r2SCAN run on scheelite-type barium molybdate(VI) in I4_1/a, +0.8% uniaxial strain parallel to [100] finished: volume per atom = 17 Å^3/atom; vs measured: unstrained BaMoO4 (I41/a): volume 16.67 Å³/atom (298 K, diffraction)
r2SCAN run on rhombohedral Ca2SbBr in R-3m finished: volume per atom = 32 Å^3/atom
LDA run on trigonal Hg2Be4S3Se3 in P3m1 finished: calculated direct gap Eg,dir = 0.807 eV
MACE-MPA-0 (machine-learned potential) run on Cd4Zn2Se2Te3S in P1, +2% biaxial strain in the (100) plane finished: volume per atom = 31 Å^3/atom
HSE06+BSE run on monoclinic LaLuSi2O7 in C2, using the YLuSi2O7 cell parameters (remark: doubtful) finished: lowest direct exciton binding energy = 0.845 eV, energy of the first bright exciton = 5.892 eV, n at 589 nm including e–h interaction = 1.840
r2SCAN run on tetragonal In2BP3 in I-4m2, -0.5% isotropic strain within the (001) plane finished: calculated direct gap Eg,dir = 0.587 eV
r2SCAN run on In2GaN3 in P-3m1, at 20 GPa finished: volume per atom = 11 Å^3/atom
MS1 run on trigonal Al6P2As3Sb in P3m1 finished: electron effective mass m* = 0.41 mₑ
HSEsol run on rock-salt NaF in Fm-3m finished: calculated direct gap Eg,dir = 8.544 eV; vs measured: band gap 11.5 eV
r2SCAN+SOC run on rhombohedral Fr2BaPbF6 in R3 finished: formation energy = -3.1 eV/atom
PET-OMAD-S (machine-learned potential) run on LuAl in Pm-3m finished: polycrystalline shear modulus in the Voigt-Reuss-Hill approximation = 27.07 GPa, E_Hill = 72.26 GPa, elastic constant C11 = 80.71 GPa, elastic constant C12 = 68.83 GPa, elastic constant C44 = 64.54 GPa, νH = 0.335
PBEsol run on tetragonal SrLa2S2F4 in I4/mmm, +1% isotropic strain within the (001) plane (remark: without LO-TO splitting) finished: top zone-centre optical mode = 373 1/cm